DFT results

EAM (force field) run on TiPd7 (Fm-3m, cubic), (001) in-plane biaxial strain of +3%, no out-of-plane cell relaxation (remark: without LO-TO splitting) finished: top zone-centre optical mode = 235 1/cm
rev-vdW-DF2 run on CsK2Br3 (I4/mmm, tetragonal) (remark: without LO-TO splitting) finished: top zone-centre optical mode = 123 1/cm
HSE run on La2MgZnN (P4/mmm, tetragonal) (remark: without LO-TO splitting) finished: top zone-centre optical mode = 513 1/cm
GGA-PBEsol run on NiAu (P4/nmm) (remark: without LO-TO splitting) finished: top zone-centre optical mode = 241 1/cm
HSE run on Zn5NiO6 (C2/m, monoclinic), applied [100]–[010] shear of +4.5% (remark: without LO-TO splitting) finished: top zone-centre optical mode = 544 1/cm
GGA-PBEsol run on rhombohedral double perovskite Ba2BiTaO6, at p = 5 GPa (remark: without LO-TO splitting) finished: top zone-centre optical mode = 790 1/cm
DFT-LDA run on Ba2H3Br (P-3m1, trigonal) (remark: without LO-TO splitting) finished: top zone-centre optical mode = 929 1/cm
SevenNet-0+D3(BJ) (machine-learned potential) run on SrReF6 (R-3, rhombohedral) (remark: doubtful: it relaxed to a cell whose proportions differ from the given one's by over 8%; without LO-TO splitting) finished: top zone-centre optical mode = 611 1/cm
GGA-PBEsol run on KRbAg2ZrTe4 (P2, monoclinic) (remark: without LO-TO splitting) finished: top zone-centre optical mode = 232 1/cm
PBEsol+D3 run on tiemannite (HgSe) (remark: without LO-TO splitting) finished: top zone-centre optical mode = 137 1/cm [experimental value: highest zone-centre phonon 133 cm⁻¹ (90 K, Raman scattering)]
r²SCAN run on CaNiF6 (R-3), +3% uniaxial strain along [1-100] (remark: without LO-TO splitting) finished: top zone-centre optical mode = 643 1/cm
Stillinger-Weber (force field) run on Zn2HgSeTe2 (Cm, monoclinic) (remark: without LO-TO splitting) finished: top zone-centre optical mode = 306 1/cm
HSE run on ordered Al0.5Ga1.5Te3 (P1, triclinic) (remark: without LO-TO splitting) finished: top zone-centre optical mode = 347 1/cm
MACE-MPA-0 (machine-learned potential) run on VW3 (P4/mmm, tetragonal) (remark: without LO-TO splitting) finished: top zone-centre optical mode = 268 1/cm
r²SCAN run on BaScGaTe4 (P-42m, tetragonal), with the lattice vectors of BaAlGaTe4 (remark: without LO-TO splitting) finished: top zone-centre optical mode = 272 1/cm
SG4 run on L12 HfPt3, -2.25% (001) biaxial strain (remark: without LO-TO splitting) finished: top zone-centre optical mode = 187 1/cm